* InAl2GaO6 (Cm): MACE-MPA-0 (machine-learned potential) formation energy -2.47 eV per atom
* ilmenite-type zinc metastannate: SevenNet-l3i5 (machine-learned potential) formation energy -1.51 eV per atom
* monoclinic Mn₂Fe₂Pt₅Ni₇ intermetallic (P2): PBE (remark: doubtful: it includes the strain energy of another functional's geometry) formation energy -0.19 eV per atom
* orthorhombic GeTe (germanium telluride) (Pnma): PBE+SOC (remark: doubtful: it includes the strain energy of another functional's geometry) formation energy -0.08 eV per atom [measured: GeTe (R3m): formation enthalpy = -49.5 kJ/mol (powder, 298 K)]
* rhombohedral Cr₂Te₃ (chromium(III) telluride) (R3̄): revPBE (remark: doubtful: it includes the strain energy of another functional's geometry) formation energy -0.25 eV per atom
* orthorhombic In₃AsSb₂ (Imm2): r2SCAN formation energy -0.28 eV per atom
* monoclinic Sn₂Sb₂Se₅ (Cm): r2SCAN (remark: doubtful: it includes the strain energy of another functional's geometry) formation energy -0.31 eV per atom [measured: Sn2Sb2Se5 (phase not stated): formation enthalpy = -338.6 kJ/mol (298 K, EMF)]
* monoclinic AlGaO3 (C2/m): SevenNet-l3i5+D3(BJ) (machine-learned potential) formation energy -2.48 eV per atom
* lanarkite-type dilead molybdate: PBE formation energy -1.71 eV per atom [measured: formation enthalpy = -1274 kJ/mol (298.15 K, solution calorimetry)]
* CoPtGeSi (Pm): r2SCAN formation energy -0.40 eV per atom
* monoclinic In₂Ga₂SSe₃ (Cm), 2D sheet, 1-layer-thick film: LDA (remark: doubtful: it includes the strain energy of another functional's geometry) formation energy -0.52 eV per atom
* tetragonal SnPbSi₂Ge₄ (I4̄): rSCAN (remark: doubtful: it includes the strain energy of another functional's geometry) formation energy 0.10 eV per atom
* triclinic Ag₄Mg₂Ge₂Te₅S₃ (P1): PET-MAD-S 1.6+D3(BJ) (machine-learned potential) formation energy -0.43 eV per atom
* orthorhombic TaMoS₄ (tantalum molybdenum sulfide) (Pmmn), 2D sheet, 1-layer-thick film: r²SCAN+rVV10 formation energy -1.08 eV per atom
* monoclinic In₂O₃ (indium oxide) (C2/m): r2SCAN (remark: doubtful: it includes the strain energy of another functional's geometry) formation energy -1.75 eV per atom [measured: In2O3 (Ia-3): formation enthalpy = -934.5 kJ/mol]
* monoclinic LuAlGa₂O₆ (lutetium aluminum gallium oxide) (Cm): PBE formation energy -2.55 eV per atom